compound  symmetry  functional  bulk modulus [GPa]  lab value
monoclinic ordered Mg0.8Zn0.2Se  P2_1, #4  r²SCAN+rVV10  54  -
cubic ZrAs  P2_13, #198  r2SCAN  129  -
rhombohedral Fe3Co3Si2  R3m, #160  r²SCAN+rVV10  247  -
tetragonal ScPdAg2  I4/mmm, #139  r2SCAN  118  -
orthorhombic KNaS3  Cmc2_1, #36  r²SCAN+rVV10  18  -
monoclinic K2AuHg  P2_1/m, #11  r2SCAN  16  -
orthorhombic Sr2Ni9Zn  Cmmm, #65  r2SCAN  119  -
triclinic Fe3Al2Si3  P-1, #2  PBEsol  186  bulk modulus = 152 GPa (polycrystal, 98% dense, ultrasonic sound velocities)
tetragonal RuZn3  I4/mmm, #139  r2SCAN  152  -
orthorhombic Sc5HfRh6  Cmmm, #65  r2SCAN  156  -
L12 Pt3Ga  -  r2SCAN  241  -
triclinic Ca16TiSi7O32  P1, #1  r2SCAN  107  -
monoclinic Fe6Ga2Al  C2/m, #12  r2SCAN  144  -
orthorhombic Y3GaO  Cmcm, #63  r²SCAN+rVV10  88  -
Cd3Bi4As2  P-1  r²SCAN+rVV10  33  -
2H-GdI2  -  r²SCAN+rVV10  22  -
HoTi2Al4  I4/mmm  r2SCAN  102  -
triclinic Hg8Zn3ReTe12  P1, #1  r²SCAN+rVV10  44  -
tetragonal TcBe16Sn8Ge7As32  P-4, #81  r2SCAN  72  -
tetragonal Y10C3Bi4  I4/mmm, #139  r2SCAN  72  -
hexagonal Zr2TcAl3  P6_3/mmc, #194  r2SCAN  143  -
tetragonal W2Al  P4_2/mnm, #136  r2SCAN  251  -
TiNiRh2  P4/mmm  r2SCAN  230  -
tetragonal YCu9Si2  I4_1/amd, #141  r2SCAN  144  -